First-principles data

HSE06 hybrid DFT run on Cs₂Ca₂AsBi in P4mm finished: computed smallest direct gap = 1.772 eV
HSE06 hybrid DFT run on HgGeF6 in R-3 finished: computed smallest direct gap = 4.883 eV
r2SCAN meta-GGA run on Cu₂ZnI₄ in P4̄2m finished: computed smallest direct gap = 1.817 eV; vs experimental value: Cu2ZnI4 (I-42m): band gap 3.1 eV (film, optical absorption)
SG4 run on CaZnSe₂ in R3̄m finished: computed smallest direct gap = 1.679 eV
mBJ run on SnSi₂Ge₃ in I4̄m2, +2% uniaxial strain along [001] finished: computed smallest direct gap = 0.794 eV
MGGAC run on CsZn₄P₂As in P4/mmm finished: computed smallest direct gap = 0.974 eV
LMBJ run on 4H-tin disulfide, +2% biaxial strain in the (0001) plane finished: computed smallest direct gap = 2.285 eV; vs experimental value: unstrained SnS2 (CdI2 type, P-3m1): smallest direct gap 2.88 eV (single crystal, forbidden direct transitions, optical absorption)
TPSSh run on Ga₂Al₂N₃P in Cmm2, +1.5% biaxial strain in the (001) plane finished: computed smallest direct gap = 0.791 eV
evGW@r²SCAN run on Bi2TeO6 in Ccce finished: computed smallest direct gap = 3.636 eV
HISS run on MgZnHg₄Se₄Te₂ in Cm finished: computed smallest direct gap = 1.044 eV
DFT-LDA run on Cu₄ZrS₄ in I4̄2m finished: computed smallest direct gap = 1.733 eV
HSE06 hybrid DFT run on Li₄CaBi₂ in R3̄m, on the lattice of Li4CaSb2 finished: computed smallest direct gap = 1.736 eV
r²SCAN+D3(BJ)-ATM run on Cd₂ZnSeTe₂ in I4̄m2 finished: computed smallest direct gap = 1.120 eV
HISS run on GeTiO₃ in R3̄ finished: computed smallest direct gap = 3.058 eV
DFT-LDA run on MgH₄O₂Br₂ in C2/m finished: computed smallest direct gap = 4.219 eV
HSE03 run on IrSbAs in P21/c finished: computed smallest direct gap = 1.201 eV
r²SCAN+D3(BJ) run on AlSCl in P3m1 finished: computed smallest direct gap = 4.623 eV
r2SCAN meta-GGA run on Tl₂ZrCl₄IBr in Cm, +3% biaxial strain in the (001) plane finished: computed smallest direct gap = 3.009 eV
HSE06 hybrid DFT run on IrPS in P2₁3 finished: computed smallest direct gap = 3.438 eV
HSEsol run on MgZnO2 in C2/m, at 10 GPa finished: computed smallest direct gap = 4.526 eV; vs experimental value: MgZnO2 (alloy, P63mc): band gap 4.5 eV (film)
HSE06 hybrid DFT run on MgGeP₂ (magnesium germanium phosphide) in P4̄m2 finished: computed smallest direct gap = 1.096 eV; vs experimental value: MgGeP2 (sphalerite, F-43m): band gap 2.0 eV
HSE06 hybrid DFT run on K2SrTa2O7 in I4/mmm, at 12 GPa finished: computed smallest direct gap = 3.950 eV
HSE06 hybrid DFT run on Zn₃S₂Te in R3m finished: computed smallest direct gap = 1.324 eV
BLYP run on In3AlPAs3 in R3m, +1.5% uniaxial strain along [1-100] (remark: doubtful: the gap is so narrow that the bands may be crossed or inverted) finished: computed smallest direct gap = 0.128 eV